First-principles data

- orthorhombic ferrous disulfide, +1.6% [001] uniaxial strain: PET-MAD-S 1.6+D3(BJ) (machine-learned potential) (remark: without LO-TO splitting) highest-frequency Γ mode without LO–TO splitting 456 cm^-1; vs measured: unstrained FeS2 (Pnnm): highest zone-centre phonon 455 cm⁻¹ (Raman scattering)
- cubic SrFeZrTiO6 (F-43m, #216): PET-OMat-S (machine-learned potential) (remark: without LO-TO splitting) highest-frequency Γ mode without LO–TO splitting 855 cm^-1
- tetragonal Ga3PAs2 (I-4m2, #119): r2SCAN (remark: without LO-TO splitting) highest-frequency Γ mode without LO–TO splitting 355 cm^-1
- β-plumbic oxide (P42/mnm, #136), +1.6% [110] uniaxial strain: PET-OMat-S (machine-learned potential) (remark: without LO-TO splitting) highest-frequency Γ mode without LO–TO splitting 561 cm^-1; vs measured: unstrained PbO2 (P42/mnm): highest zone-centre phonon 653 cm⁻¹ (Raman)
- TlYS2 (R-3m), on the lattice of TlBiS2: r2SCAN (remark: without LO-TO splitting) highest-frequency Γ mode without LO–TO splitting 258 cm^-1
- hexagonal Be (beryllium) (P63/mmc, #194), (0001) plane strained biaxially by +1.6%: optB86b-vdW (remark: without LO-TO splitting) highest-frequency Γ mode without LO–TO splitting 676 cm^-1
- CSi3 (P-4m2): PBEsol (remark: without LO-TO splitting) highest-frequency Γ mode without LO–TO splitting 625 cm^-1
- Pd3Ru (Pm-3m): PBE (remark: without LO-TO splitting) highest-frequency Γ mode without LO–TO splitting 212 cm^-1
- L10 NiFe (P4/mmm): SevenNet-l3i5 (machine-learned potential) (remark: without LO-TO splitting) highest-frequency Γ mode without LO–TO splitting 236 cm^-1
- tetragonal Cd2HgTe3 (I-4m2, #119): revPBE (remark: without LO-TO splitting) highest-frequency Γ mode without LO–TO splitting 135 cm^-1
- MoSi2-type Hf2Cu, (001) plane strained biaxially by +1.6%: vdW-DF-C09 (remark: without LO-TO splitting) highest-frequency Γ mode without LO–TO splitting 165 cm^-1
- tetragonal AlNbO4 (aluminum orthoniobate) (P-4m2, #115): MACE-MPA-0 (machine-learned potential) (remark: without LO-TO splitting) highest-frequency Γ mode without LO–TO splitting 690 cm^-1